First-principles data

Q: What does SevenNet-0 (machine-learned potential) give for SnHf₂SiO₈ (I4̄m2, tetragonal)?
A: The lowest optical phonon at the zone centre (negative if imaginary) is 33.49 cm⁻¹.

Q: What does PBE+D3(BJ) give for WMoSe4 (Pmma)?
A: The lowest optical phonon at the zone centre (negative if imaginary) is 27.91 cm⁻¹.

Task: estimate the DFT (PBEsol) result for a sheet of As2S3.
Answer: lowest optical phonon at the zone centre (negative if imaginary) 18.71 cm⁻¹

Q: What does SevenNet-l3i5 (machine-learned potential) give for GaInMg₃O₆ (R3m, rhombohedral)?
A: The lowest optical phonon at the zone centre (negative if imaginary) is 60.02 cm⁻¹.

Q: What does DFT (PBEsol) give for CSi₃O₈ (C2/m, monoclinic)?
A: The lowest optical phonon at the zone centre (negative if imaginary) is -416.2 cm⁻¹.

Task: estimate the DFT (PBEsol) result for AuInSn2 (P4mm).
Answer: lowest optical phonon at the zone centre (negative if imaginary) 33.67 cm⁻¹

Q: What does PET-MAD-S 1.6 (machine-learned potential) give for Sc₄InN₅ (I4/m, tetragonal)?
A: The lowest optical phonon at the zone centre (negative if imaginary) is 173.7 cm⁻¹.

Q: What does DFT (PBE) give for a 2D slab of Ge₂NBr?
A: The lowest optical phonon at the zone centre (negative if imaginary) is 44.71 cm⁻¹.

Q: What does DFT (PBE) give for a sheet of PtSe2 (+2% biaxial strain in its plane)?
A: The lowest optical phonon at the zone centre (negative if imaginary) is 167.4 cm⁻¹.

Q: What does DFT (PBE) give for TiSrO₃ (Imma, orthorhombic) (-0.8% biaxial strain parallel to (001))?
A: The lowest optical phonon at the zone centre (negative if imaginary) is -121.7 cm⁻¹, the mean electronic relative permittivity is 6.333 and the long-wavelength refractive index (mean over directions) is 2.517.
In experiments on unstrained TiSrO3 (Pm-3m), the electronic permittivity is 5.8 (powder, infrared reflectivity fit). In experiments on unstrained TiSrO3 (cubic, Pm-3m), the refractive index is 2.41 (298 K).

Q: What does r2SCAN meta-GGA give for Ge₂SSe₃ (C2, monoclinic) (uniaxial strain ∥ [001]: -1.6%)?
A: The lowest optical phonon at the zone centre (negative if imaginary) is 56.94 cm⁻¹, the mean electronic relative permittivity is 6.318 and the long-wavelength refractive index (mean over directions) is 2.514.

Task: estimate the MACE-MPA-0 (machine-learned potential) result for cubic antiperovskite Ca3GeO (Pm-3m).
Answer: lowest optical phonon at the zone centre (negative if imaginary) 104.8 cm⁻¹